Calculated properties

crystal  space group  system  theory  result  experiment
lithium-doped CuI with a dopant concentration of 10^17.9 cm⁻³, grown at 150 °C and anion share 0.75  -  -  VASP (PBEsol with hybrid band edges)  log₁₀(p/cm⁻³) 18.41; acceptor energy level 0.150 eV; decimal logarithm of the compensation charge density in cm⁻³ 15.58  -
Ba2SrPd2  R-3  (02-21)-oriented surface  DFT-r2SCAN  surface energy per unit area 0.50 J/m2  -
SrTh2Au2Si4  P-6m2  -  DFT-PBE  mass per unit volume 8.66 g/cm³; cohesive energy per atom 5.01 eV atom⁻¹; electronic DOS g(E_F) 0.29 per eV per atom  -
ZnSnV2O8  C2/m  -  PBE0  PBE0 band gap 5.12 eV  -
Al2O3: α-Al2O3 with 1 C, 1 N and 1 O added, and 2 Al removed, in charge state −1, structure 054df7  -  -  Ours   (PBEsol)  ΔE vs. initial structure 0.05 eV  -
Si: the Si(001) surface with 1 B, 2 Cl and 1 H added, structure abcf92  -  -  Ours   (PBEsol)  ΔE vs. initial structure 0.12 eV  -
SrAlF5  C2/c  -  an estimate of Eu²⁺'s light (r²SCAN+U ΔSCF and a learned potential's force constants, scaled to measurement)  estimated Eu²⁺ 5d–4f emission energy 3.33 eV  -
ScAlF6  R-3  -  r²SCAN+rVV10  V/N 12.2 Å^3/atom  -
30 nm of Si with 1×10²¹ cm⁻³ P on 1×10¹⁸ cm⁻³ B, after 0.0086 s at 1250 °C with 0.48 times the interstitials  -  -  VASP (LDA)  amount of drive-in 11.3 nm; sheet resistance 139 Ω/sq; doping profile steepness at the junction 1.20 nm/decade; activated dopant concentration at the surface 41.8 10¹⁹ cm⁻³  -
CaCu2S2  P-3m1  -  DFT-r2SCAN  net magnetic moment μ 0.00 μ_B/atom  -
Th7Se8  Fm-3m  -  r²SCAN+rVV10  mass per unit volume 9.21 g/cm³; ΔE vs. competing phases 21 meV atom⁻¹; cohesive energy per atom 6.24 eV atom⁻¹; electronic DOS g(E_F) 0.70 per eV per atom  -
Rb2S  Pnma  -  r²SCAN+rVV10  formation energy -1.23 eV atom⁻¹  Rb2S (Fm-3m): formation enthalpy = -83.2 kcal/mol (298 K)